First-principles data

low cristobalite (SiO₂), at a pressure of 1.5 GPa by HSE06+D4 → theoretical energy gap 7.6 eV; vs observed: SiO2 (phase not stated) at ambient pressure: band gap = 9.0 eV (300 K)
MgAl [R-3m] by r2SCAN → cell volume per atom 19 Å³/atom
Sn₄C₃Ge [P3m1] by LDA (remark: doubtful: it includes the strain energy of another functional's geometry) → heat of formation 0.8 eV per atom
Bi₂Sb₂Se₃Te₃ [R3m], -1% strain applied along the [112̄0] axis by PBE+D3(BJ) (remark: doubtful: the gap is so narrow that the bands may be inverted) → me* 0.11 m0
cadmium zinc selenide Cd₂ZnSe₃ [I4̄m2] by SevenNet-l3i5 (machine-learned potential) → elastic stiffness coefficient c44 21.81 GPa, νH 0.350, longitudinal wave velocity of the polycrystalline aggregate 3.638 km/s, polycrystalline shear wave velocity 1.748 km/s, Debye temperature from elastic wave velocities 193.3 K
AgCu2Sn [P3m1] by MACE-MPA-0 (machine-learned potential) → cell volume per atom 18 Å³/atom
GaAl₅P₃As₃ [P3m1], -2% isotropic strain within the (0001) plane by r2SCAN+rVV10 → theoretical minimum direct energy gap 2.206 eV
magnesium cadmium calcium selenide Mg₂CdCaSe₄ [Cm] by r2SCAN → theoretical energy gap 2.5 eV
cesium platinum selenide CsPt₂Se₃ [R3̄m], +2% isotropic strain within the (101̄0) plane by PET-OMat-S (machine-learned potential) → cell volume per atom 31 Å³/atom
hafnium tantalum molybdenum carbide HfTaMoC₃ [P3m1] by r2SCAN → a 3.180 Å, lattice constant c 7.716 Å, ρ 12.08 g/cm³, average nearest-neighbour interatomic distance 2.226 Å
fluorite-type CoSi₂, -0.5% isotropic strain within the (111) plane by LDA → cell volume per atom 12 Å³/atom; vs observed: unstrained CoSi2 (Fm-3m): volume = 12.87 Å³/atom (diffraction)
calcium lead fluoride CaPbF₄ [P4/mmm] by PET-MAD-S 1.6 (machine-learned potential) → wavenumber of the lowest-lying optical phonon at the Brillouin zone centre (negative if imaginary) 98.96 1/cm
lithium indium oxide LiInO₂ [Pna2₁], at a pressure of 4 GPa by PBE → enthalpy relative to the P6̄m2 phase -17.77 meV atom⁻¹
InGaSbN3 [I4mm] by PBE → mean density of states in a window of roughly ±0.2 eV centred on EF 0.233 states/eV per atom
calcium tin cadmium oxide CaSn₂CdO₄ [Pm], at a pressure of 3 GPa by LDA → cell volume per atom 17 Å³/atom
yttrium hafnium titanium oxide Y₂HfTiO₇ [Cm], at a pressure of 5 GPa by r2SCAN → longest Y–neighbour distance in the first coordination sphere 2.554 Å, dilatation ΔV/V -3.465 %
Mg2InGa3O8 [R-3m] by HSE06@PBE → theoretical energy gap 4.3 eV
Na2KVF6 [Fm-3m] by r2SCAN → theoretical energy gap 0.0 eV
Sn2STe [Pm], on the lattice of Ge2STe by PBE → mean density of states in a window of roughly ±0.2 eV centred on EF 0.140 states/eV per atom
tin zinc oxide Sn₃ZnO₄ [Pmm2], -0.75% isotropic strain within the (001) plane by MACE-MPA-0+D3(BJ) (machine-learned potential) → E(ε) − E(0) 0.896 meV atom⁻¹, average in-plane stress (tensile positive) -1.066 GPa
TiCu intermetallic [R3̄m] by EAM (force field) (remark: doubtful: it relaxed to a cell whose proportions differ from the given one's by over 8%) → elastic stiffness coefficient c44 32.57 GPa, νH 0.355, longitudinal wave velocity of the polycrystalline aggregate 4.579 km/s, polycrystalline shear wave velocity 2.171 km/s, Debye temperature from elastic wave velocities 294.7 K; vs observed: Cu0.5Ti0.5 (alloy, amorphous): Debye temperature = 326 K (calorimetric, melt-spun ribbon, from low-temperature T^3 term, pulse calorimetry); TiCu (amorphous): Poisson's ratio = 0.36 (293 K)
Al₂NP [R3m] by r2SCAN → heat of formation -0.8 eV per atom
aluminum indium phosphide AlIn₃P₄ [P4̄3m] by PBEsol → me* 0.11 m0
ReO3-type FeF₃ [Pm3̄m], +1.6% isotropic strain within the (001) plane by r2SCAN → cell volume per atom 15 Å³/atom; vs observed: unstrained FeF3 (R-3c): volume = 12.98 Å³/atom (diffraction)